First-principles data

In the lab, BaPbF6 (R-3m) shows a volume of 15.08 Å³/atom (diffraction). According to optB88-vdW, barium hexafluoroplumbate (R-3m) has a volume of 16.3 Å³/atom. According to N12, BaSrAg2P2 (P-3m1) has a volume of 23.5 Å³/atom. At the GGA-PBEsol level, SrCaAu₂Al₂ (P-3m1) shows a volume of 22.9 Å³/atom. As measured, unstrained VRh3 (Pm-3m) has a volume of 13.55 Å³/atom (diffraction). At the r²SCAN level, L12 VRh₃ (under uniaxial strain of -2.4% in the [001] direction) shows a volume of 13.3 Å³/atom. In experiments on unstrained WSe2 (P63/mmc), the volume is 20.15 Å³/atom (diffraction). At the DFT-LDA level, 3R-tungsten diselenide (R3m) (biaxial ε_∥ = +1%, (0001) plane) shows a volume of 19.8 Å³/atom. At the DFT-LDA level, YScIn2N4 (I4/mmm) (at 16 GPa) shows a volume of 11.5 Å³/atom. At the SevenNet-l3i5+D3(BJ) (machine-learned potential) level, CsKHgO₂ (I4mm) shows a volume of 25.5 Å³/atom. At the PBEsol+D3(BJ) level, Ga₂PAs (Pmc2₁) shows a volume of 21.2 Å³/atom. According to mBEEF, Cd2ZnSeS2 (Cmc21) has a volume of 24.9 Å³/atom. At the BLYP level, RbKCaH₄ (I4mm) shows a volume of 21.4 Å³/atom. At the PET-OMAD-S+D3(BJ) (machine-learned potential) level, Zn₂STe (P-4m2) shows a volume of 22.6 Å³/atom. At the PET-OMat-S (machine-learned potential) level, CoWF₆ (R-3) shows a volume of 14.8 Å³/atom. At the PET-OMAD-S (machine-learned potential) level, YSc₂InN₄ (Pmmm) shows a volume of 12.3 Å³/atom. According to r2SCAN+D3(BJ), Cs₂NaAlBr₅F (I4mm) has a volume of 29.2 Å³/atom. At the r²SCAN level, YGa4BN6 (P3m1) shows a volume of 11.5 Å³/atom. At the GGA-PBEsol level, BiTlF₆ (R-3) (biaxial ε_∥ = +1.2%, (10-10) plane) shows a volume of 19.8 Å³/atom. According to PET-OMat-S (machine-learned potential), Rb2CrH5 (P4/mmm) (remark: not the ground state) has a volume of 18.4 Å³/atom. At the PET-OMat-S+D3(BJ) (machine-learned potential) level, Ga₂Al₂BP₅ (R3m) (biaxial ε_∥ = +0.5%, (10-10) plane) shows a volume of 18.6 Å³/atom. According to r²SCAN, LaBiO₂Se (P2₁/m) (under uniaxial strain of +3% in the [001] direction) has a volume of 21.4 Å³/atom. At the vdW-DF2 level, Y₂LuAlO (P4/mmm) (under an applied pressure of 10 GPa) shows a volume of 19.7 Å³/atom. According to GGA-PBEsol, Sc₂InGaN₄ (C2/m) has a volume of 11.1 Å³/atom. At the rVV10 level, SnMgSeTe (P6₃mc) shows a volume of 32.4 Å³/atom. According to r²SCAN, Hg₂Ag₃ (C2/m) has a volume of 19.1 Å³/atom. At the GGA-PBEsol level, MgPd5Al4 (P4/mmm) shows a volume of 14.4 Å³/atom. According to r²SCAN, NH4At (Imm2) has a volume of 17.2 Å³/atom. According to r²SCAN, Hf₂RhZn (P4/mmm) has a volume of 17.5 Å³/atom. At the PET-MAD-S 1.6 (machine-learned potential) level, In₃BN₂As₂ (Cm) shows a volume of 18.1 Å³/atom. At the GGA-PBEsol level, In₃Al₃P₅Bi (P3m1) shows a volume of 24.3 Å³/atom. According to SG4, LuAlSi2 (P-3m1) has a volume of 18.3 Å³/atom. According to vdW-DF2, K₂CaZrS₄ (P2/m) has a volume of 26.3 Å³/atom. Experiment gives Fe3Sn (P63/mmc) a volume of 13.98 Å³/atom (diffraction). At the AM05 level, D019 Fe₃Sn shows a volume of 13.1 Å³/atom. At the Stillinger-Weber (force field) level, Cd4HgSeTe4 (R3m) shows a volume of 32.6 Å³/atom.